Q: What does a fit to the RPA's screening (on r2SCAN's bands) give for langasite-type strontium tantalum gallium silicate?
A: The range-separation parameter μ is 1.40 Å⁻¹.

Task: estimate the r2SCAN+U result for black dioptase (copper(II) metasilicate).
Answer: modulus of rigidity (G) 35 GPa and tensile modulus 93 GPa

Q: What does DFT-r2SCAN give for the MgPt7Ge2 (118) surface (I4/mmm)?
A: The surface energy is 1.45 J m⁻².

Task: estimate the DFT-r2SCAN result for Nd5CoTe2 (I4/mcm) (remark: 4f moments left out).
Answer: total magnetic moment per atom 0.37 Bohr magnetons per atom

Q: What does Boltzmann equation in the hybrid HSE06 give for Mg3Cr2O7 (Cmc21) (temperature: 300) (remark: without scattering by spins)?
A: The HSE06-BTE ⟨κ_l⟩ at 300 K is 4.50 W/mK, the lattice thermal conductivity along the least conductive direction at 300 K (BTE, HSE06) is 3.87 W/mK and the anisotropy factor κ_lat(max)/κ_lat(min) at T = 300 K from the BTE with the HSE06 hybrid functional is 1.26.

Task: estimate the HSE06, on the structure from r2SCAN+rVV10 result for Ra2CoO3 (Immm).
Answer: high-frequency dielectric constant 4.33

Q: What does an index that was given by hand give for PdAg5 (Cmmm) (gap: HSE06) (remark: with an index that was given by hand)?
A: The two-pitch best-focus delta of the mask is 16.7 nm, the thickness giving an optical density (OD) of 3 at a wavelength of 193 nm is 95 nm, the dense-line contrast of the mask is 95.5 %, the film refractive index at 193 nm is 0.84 and the imaginary part of the film's refractive index at 193 nm is 1.20.

Task: estimate the DFT-r2SCAN result for Sc2AgHg (Fm-3m).
Answer: atomic volume 20.6 A^3/atom

Task: estimate the HSE06 with spin-orbit coupling where it matters, at 300 K result for MgZn7Se8 (F-43m).
Answer: hole density-of-states effective mass (HSE06) 1.10 m₀

Q: What does DFT-r2SCAN give for YInN2 (Pmma)?
A: The crystallographic density D_x is 6.04 g cm⁻³, the energy above the convex hull of competing phases is 109 meV/atom and the cohesive energy per atom is 4.94 eV atom⁻¹.

Q: What does DFT-PBEsol give for ZrTi2Sb (Cmcm)?
A: The total magnetic moment per atom is 0.00 Bohr magnetons per atom.

Task: estimate the r2SCANh result for SnMoO2 (C2/m).
Answer: crystallographic density D_x 7.02 g cm⁻³ and energy above the convex hull of competing phases 198 meV/atom

Task: estimate the r2SCANh result for tribarium tungstate (Fm-3m).
Answer: ΔH_f -2.82 eV atom⁻¹

Task: estimate the DFT-HSE06 result for yttrium orthophosphate (P21/c).
Answer: computed E_g (direct) 7.63 eV and computed band gap in the presence of spin-orbit coupling 7.62 eV
Measurements on YPO4 (I41/amd) find an optical gap of 8.55 eV (powder, 7 K, exciton peak in VUV luminescence excitation spectrum).

Task: estimate the G0W0 with spin-orbit coupling result for silver disilicate (P2/c).
Answer: computed E_g 1.55 eV

Task: estimate the DFT-HSE06 result for Y6TeO12 (R-3).
Answer: computed E_g 4.75 eV

Task: estimate the r2SCAN+rVV10 result for Sn5O6 (P21/c).
Answer: interband spacing to the next-higher band at the electron band edge 0.22 eV, minimum splitting between the top two valence bands near the VBM 0.04 eV, minimum eigenvalue of the hole effective-mass tensor 0.54 m₀, effective hole mass m_h* along the direction of largest mass 2.72 m₀, magnitude of the exchange splitting of the valence band edge 0.00 eV and VB1–VB2 splitting at the VBM 0.92 eV

Q: What does Meep, on r2SCAN+rVV10 give for Na3Cd2In9 (Immm)?
A: The dense-line contrast of the mask is 95.7 % and the two-pitch best-focus delta of the mask is 21.1 nm.

Task: estimate the AMSET without the carriers' screening of phonons (r2SCAN's bands fitted to HSE06's, with spin-orbit coupling) result for Mg2ZnBN3 (P63/mmc).
Answer: μ_h (AMSET, 900 K) 5 cm²/Vs, AMSET power factor S²σ at optimal hole doping at 900 K 8.8 μW/(cm K²), p-type Seebeck coefficient S (10¹⁹ cm⁻³, 900 K, AMSET) 484 μV K⁻¹, maximum p-type thermoelectric figure of merit at 900 K (assumed κ_L) 0.56, hole mobility μ_h at 900 K along the second-highest-mobility axis (AMSET) 8 cm²/Vs and polar optical phonon scattering rate of holes in the pure crystal at 900 K 380.9 per ps

Q: What does DFT-r2SCAN give for the NbRuSb half-Heusler (110) surface?
A: The work function is 4.17 eV.

Q: What does DFT-HSE06 give for K3AlTe3 (P21/c)?
A: The computed E_g is 3.03 eV.

Task: estimate the AMSET without the carriers' screening of phonons (r2SCAN's bands fitted to HSE06's, with spin-orbit coupling) result for BiGa2S4 (P4/nnc).
Answer: Fröhlich scattering fraction for electrons in the impurity-free crystal at 600 K 96 %, thermoelectric power factor (PF) anisotropy ratio, best/worst axis, with electron doping optimised for the best axis (AMSET, T = 600 K) 1.1, maximum n-type power factor along the best axis at 600 K (AMSET) 1.2 μW/(cm K²), n-type electrical conductivity from AMSET at a carrier density of 10¹⁹ cm⁻³ and T = 600 K 1 S/cm and AMSET-calculated mobility at 600 K for an electron concentration of 10¹⁹ cm⁻³ 1 cm²/Vs

Task: estimate the DFT-r2SCAN result for Rb3BS3 (P21/c).
Answer: ΔH_f -1.22 eV atom⁻¹

Task: estimate the r2SCAN+U+rVV10 result for CuNbO3F (P-1).
Answer: atomic volume 12.2 A^3/atom
Experimentally, it has a volume of 12.44 Å³/atom (diffraction).

Q: What does DFT-r2SCAN give for BaIr2B2 (I4/mmm)?
A: The ΔH_f is -0.60 eV atom⁻¹.

Task: estimate the DFT-r2SCAN result for the (100) surface of ScGaO3 (C2/m).
Answer: IP 6.74 eV

Task: estimate the DFT-r2SCAN result for MnV2TeO7 (P-1).
Answer: total magnetic moment per atom 0.64 Bohr magnetons per atom

Q: What does DFT-r2SCAN give for the orthorhombic perovskite sodium tantalum oxide (120) surface (Pnma)?
A: The surface energy is 1.28 J m⁻².

Q: What does DFT-r2SCAN give for Zn2SnGeP4 (I-4)?
A: The crystallographic density D_x is 4.36 g cm⁻³, the energy above the convex hull of competing phases is 7 meV/atom and the cohesive energy per atom is 3.23 eV atom⁻¹.

Q: What does DFT-PBEsol give for TbCuAs2 (P4/nmm)?
A: The ΔH_f is -0.88 eV atom⁻¹.

Q: What does r2SCAN+rVV10 give for the (010) surface of Cu2S3 (Fdd2)?
A: The surface energy is 0.47 J m⁻².

Q: What does DFT-r2SCAN give for ScAgGe (P-62m)?
A: The modulus of rigidity (G) is 60 GPa and the tensile modulus is 150 GPa.